DFT results

PBEsol predicts that BeGeAs2 (P3m1) (remark: without LO-TO splitting) has a highest zone-center phonon frequency of 532 cm-1. r²SCAN predicts that the (100) surface of In2AlAs2Sb (Imm2) (6.5 Å film) has an ionization energy of 5.1 eV. PBEsol gives a neutral In-site vacancy (V(In)) in InAs (supercell size: 32 atoms) (remark: doubtful) a net spin moment of the cell of 0.340 μB and a largest spin moment on one atom of 0.017 μB. PET-OMAD-S (machine-learned potential) predicts that the (010) face of Zr3Ti2C5 (C2/m) (4.6 Å thick layer) has a surface energy of 1.7 J/m2. Measurements on CdS (P63mc) find an ionisation energy of 7.26 eV (photoemission). r²SCAN gives the (11-20) face of wurtzite CdS (P63mc) (8.3 Å thick layer) an ionization energy of 6.4 eV. r²SCAN gives the (11-20) face of In2GaAs3 (P3m1) (4.2 Å thick layer) (remark: doubtful: it includes the strain energy of another functional's geometry) a surface energy of 0.5 J/m2. PBE+D3(BJ) gives Bi incorporated on the Te sublattice (Bi(Te)) in MoSeTe (P-6m2) (1/8 substitution) a lattice constant a of 3.361 Å, a lattice constant c of 13.36 Å, a mean distance from the doped site to its 3 nearest neighbours of 2.873 Å and a change in volume per atom of -0.176 %. LDA gives Hg substituting for Al in AlGa3As4 (Pm-3m) (1 in 4) (remark: doubtful: it includes the strain energy of another functional's geometry) a substitution energy of 1.0 eV. PET-OMat-S (machine-learned potential) predicts that the (11-20) face of Si4C (R3m) (7.0 Å thick layer) has a surface energy of 0.9 J/m2. HSE06@PBE gives the (11-20) face of CdMgTe2 (P3m1) (9.3 Å thick layer) a calculated smallest direct gap of 2.668 eV. PBE predicts that the (010) face of TaNbP2 (Pc) (14.1 Å thick layer) (remark: doubtful: it includes the strain energy of another functional's geometry) has a surface energy of 2.3 J/m2. rev-vdW-DF2 predicts that Tl2ClI (Amm2) has a volume of 36 Å³/atom.